First-principles data

ordered BaHf$_{0.5}$Ti$_{0.5}$O$_{3}$ [Fm-3m, cubic]
functional: HSE06
heat of formation: -3.3 eV atom⁻¹

ZrCoNiGaAl4 [I4mm], (114) surface
functional: r2SCAN
specific surface energy: 1.8 J/m^2

Ti2Ni3 [Cmcm]
functional: r2SCAN
volumetric mass density: 7.16 g/cm3
formation energy with respect to competing phases: 15 meV atom⁻¹
cohesive energy of the solid: 5.06 eV atom⁻¹
D(E$_{F}$): 0.66 per eV per atom

CuAlSi$_{2}$P$_{4}$ [I-4, tetragonal]
functional: HSE06+D3
calculated band gap E$_{g}$: 1.6 eV

ScZr$_{3}$C$_{2}$ [P-3m1, trigonal]
functional: r2SCAN
volumetric mass density: 5.45 g/cm3
formation energy with respect to competing phases: 36 meV atom⁻¹
cohesive energy of the solid: 6.76 eV atom⁻¹
D(E$_{F}$): 0.36 per eV per atom

InAlP2 [P-4m2]
functional: HSE06
calculated band gap E$_{g}$: 2.3 eV
lab value: Al0.5In0.5P (alloy, F-43m): smallest direct gap 2.69 eV (film, 5 K)

Cs$_{2}$NaGdHF$_{5}$ [P3m1, trigonal], (11-20) slab
functional: r2SCAN
ionization potential: 5.1 eV

InAs [Pbam], elements: metals
functional: r2SCAN
lowest formation energy of an A$_{B}$ + B$_{A}$ antisite defect pair: 2.63 eV

LaAl(CN$_{2}$)$_{3}$ [R3c, rhombohedral]
functional: HSE06
calculated lowest direct bandgap: 4.79 eV

Zr$_{4}$CuAl$_{7}$ [R-3m, rhombohedral], (10-11) slab
functional: r2SCAN
WF: 4.0 eV

Ba$_{3}$Sc$_{8}$In$_{3}$S$_{16}$ [R-3m, rhombohedral]
functional: r2SCAN+rVV10
mean atomic volume: 24 Å3/atom

ScNi$_{3}$ [P4$_{1}$2$_{1}$2, tetragonal], (110) slab
functional: r2SCAN
specific surface energy: 2.0 J/m^2